Computed values

crystal, symmetry, case, theory, volume [Å^3/atom], experiment
PbS2Se2Sn5Te2, "Amm2, No. 38", -, HSE06, 29, -
PtSiTi, "Pnma, No. 62", -, LDA, 14, -
GeIKO6, "P312, No. 149", uniaxial strain ∥ [1-100]: +1.2%, MACE-MPA-0 (machine-learned potential), 16, -
AlNbRu2, "Fm-3m, No. 225", under biaxial strain of +0.5% in the (001) plane, MS0, 15, unstrained AlNbRu2 (Fm-3m): volume = 14.43 Å³/atom (diffraction)
AlNTi3, "P4/mbm, No. 127", -, r2SCAN, 14, -
Cl3K2Na, "I4/mmm, No. 139", -, LDA, 26, -
AuClIRb, "R3m, No. 160", -, r2SCAN, 50, -
C3HfN3Nb5, "P3m1, No. 156", -, r2SCAN, 11, -
orthorhombic tridymite (SiO2), C2221, -1% biaxial strain in the (001) plane, non-SCC DFTB (tight binding), 14, unstrained SiO2 (C2221): volume = 15.08 Å³/atom (diffraction)
NbRhZr2, "P4/mmm, No. 123", -, r2SCAN, 19, -
CrCuGa2Rh4, "P4/mmm, No. 123", at a pressure of 10 GPa, r²SCAN+rVV10, 13, -
TiCoAuGa, I-4m2, at 4 GPa, PBEsol, 14, -
rock-salt CaO, Fm-3m, -1.6% biaxial strain in the (111) plane, r²SCAN+D3(BJ)-ATM, 13, "unstrained CaO (Fm-3m): volume = 13.97 Å³/atom (293 K, diffraction)"
ordered Sn0.9Si0.1, "I-4, No. 82", -, HSE06, 33, -
NaCl-type GaP, -, -, HSE06, 17, GaP (F-43m): volume = 20.24 Å³/atom (diffraction)
CaSbSr, "I4/mmm, No. 139", -, r2SCAN, 35, -